Simulation summary

Fe2Co3Ni3 [Pmmm], (001)-plane biaxial strain: +4.5% by r2SCAN => net magnetic moment μ 1.71 μB per atom
Re2Si [P63/mmc] by PBEsol => crystallographic density D_x 16.05 g/cm^3, mean nearest-neighbor separation 2.517 Å, lattice parameter a 4.352 Å, unit-cell edge length c 5.052 Å, mean first-shell distance at the Re site 2.731 Å
ordered Hf0.5Ti0.5VO4 [Cm], (010)-plane biaxial strain: +1.2% by PET-OMat-S (machine-learned potential) => atomic volume 12.5 Å3/atom
ordered MoS1.5Se0.5 [P3m1] by PBE => calculated bandgap energy 0.80 eV; vs experimental value: MoS1.5Se0.5 (alloy, P63/mmc): optical gap = 1.79 eV (1 layer, photoluminescence)
ordered K1.5Li1.5P0.5As0.5 [R3m], (0001)-plane biaxial strain: -0.8% by PBEsol => out-of-plane strain ε_⊥ for the (0001) orientation 0.480 %
ordered Mo0.25W0.75S0.5Se1.5, 2D sheet, biaxially strained in plane by -3% by PW91 (remark: doubtful) => valence band maximum below the vacuum level 5.06 eV
ordered Si0.5Ge0.3Sn0.2 [R3m], (0001)-plane biaxial strain: -0.75% by PBE => out-of-plane strain ε_⊥ for the (0001) orientation 0.346 %
GaAlP2 [P3m1] by PBEsol => crystallographic density D_x 3.247 g/cm^3, mean nearest-neighbor separation 2.359 Å, lattice parameter a 3.847 Å, unit-cell edge length c 12.66 Å, average nearest-neighbor distance at the 4-coordinate P site 2.362 Å
HfN (hafnium nitride) [Fm-3m], in the TiN lattice by PBE => bulk modulus B_0 553 GPa; vs experimental value: unstrained HfN (rock salt, Fm-3m): bulk modulus = 306 GPa (from single-crystal elastic constants)
SbInSe2Te, 2D sheet, biaxially strained in plane by +2% by HSE06@PBE => calculated bandgap energy 0.75 eV
fluorite-type platinum dialuminide, (001)-plane biaxial strain: -1% by MACE-MPA-0 (machine-learned potential) => atomic volume 17.3 Å3/atom; vs experimental value: unstrained PtAl2 (Fm-3m): volume = 17.20 Å³/atom (diffraction)
Mn2Fe3 [Fmmm] by PBEsol => lattice parameter a 2.759 Å, b 3.900 Å, unit-cell edge length c 19.86 Å, crystallographic density D_x 8.623 g/cm^3, mean nearest-neighbor separation 2.389 Å, shortest bond length from Fe to its first coordination sphere 2.389 Å
P-copper tungsten sulfide, +3% biaxial strain in (001), no Poisson relaxation by SCAN => calculated bandgap energy 1.41 eV; vs experimental value: Cu2WS4 (I-42m): optical gap = 2.1 eV (roughly, at an unstated temperature, by diffuse reflectance, on a powder)
VOCl (vanadium(III) oxychloride) [Pmmn], (001)-plane biaxial strain: -1.6% by r²SCAN+D3(BJ) => atomic volume 16.1 Å3/atom; vs experimental value: unstrained VOCl (Pmmn): volume = 16.44 Å³/atom (diffraction)
VW3 [Cmmm] by PBE => density of electronic states g(E) within roughly 0.2 eV on either side of the Fermi level 0.484 states/eV per atom, average Fermi velocity 5.818 10⁵ m/s
hexagonal Laves phase CaMg2 by revPBE => density of electronic states g(E) within roughly 0.4 eV on either side of the Fermi level 0.670 states/eV per atom
InNaO [P4/mmm] by PW91 => atomic volume 17.7 Å3/atom
ordered Hf0.5Zr0.5GeO4 [Cm], in the HfZrTi2O8 lattice by r2SCAN => mean nearest-neighbor separation 1.890 Å, average nearest-neighbor distance at the 5-coordinate Ge site 1.918 Å
FeSn2 (iron distannide) [Fmmm], ε_[001] = +1%, uniaxial by CHGNet 0.3.0 (machine-learned potential) => atomic volume 19.4 Å3/atom; vs experimental value: unstrained FeSn2 (I4/mcm): volume = 18.92 Å³/atom (295 K, diffraction)
ordered Ba0.5Ca0.5Hf0.5Zr0.5O3 [Pmmm] by PBE (remark: doubtful) => m_h* (harmonic average over directions) 1.268 m0
AlBN2 [P3m1], -3% axial strain along [11-20] at fixed cross-section by PBEsol+D3(BJ) => calculated bandgap energy 3.69 eV
SnGeSi4 [Imm2], +1.5% biaxial strain in the (001) plane by WC => calculated bandgap energy 0.19 eV
AgInPCl [P3m1] by PBEsol (remark: without LO-TO splitting) => highest phonon wavenumber at q = 0 (without LO–TO splitting) 338 1/cm
Ge3SSeTe [P3m1] by MACE-MPA-0 (machine-learned potential) => E_f -0.16 eV atom⁻¹
LiBiTi2O6 [Pmm2], -1.2% uniaxial strain along [100] by PBE (remark: doubtful) => m_h* (harmonic average over directions) 1.784 m0
InAlSe3 [R-3] by PBEsol => E_f -0.64 eV atom⁻¹
Si5C7 [Cm], +1% biaxial strain in (010), no Poisson relaxation by r2SCAN => density of electronic states g(E) within roughly 0.4 eV on either side of the Fermi level 0.089 states/eV per atom, strain energy 2.675 meV per atom, ⟨σ_∥⟩ (tension positive) 3.872 GPa
Ir5Ni3Ge4 [Pmm2] by PBEsol => atomic volume 13.4 Å3/atom
ZrSi (zirconium monosilicide) [Cmmm] by PBEsol => lowest q = 0 optical phonon frequency ν_opt (minus sign if imaginary) 111.0 1/cm
SnPtSe4, sheet by PBEsol => conduction band minimum below the vacuum level 4.66 eV
w-BN [P63mc], -1.5% uniaxial strain along [11-20] by HSE06@PBE => calculated lowest direct band-gap energy E_dir 9.961 eV; vs experimental value: BN (hexagonal (h-BN), P63/mmc): smallest direct gap = 6.45 eV (film, doped, 300 K, photocurrent excitation spectroscopy)
antiperovskite Fe3PdN, (001)-plane biaxial strain: -1.5% by MACE-MPA-0 (machine-learned potential) => atomic volume 11.1 Å3/atom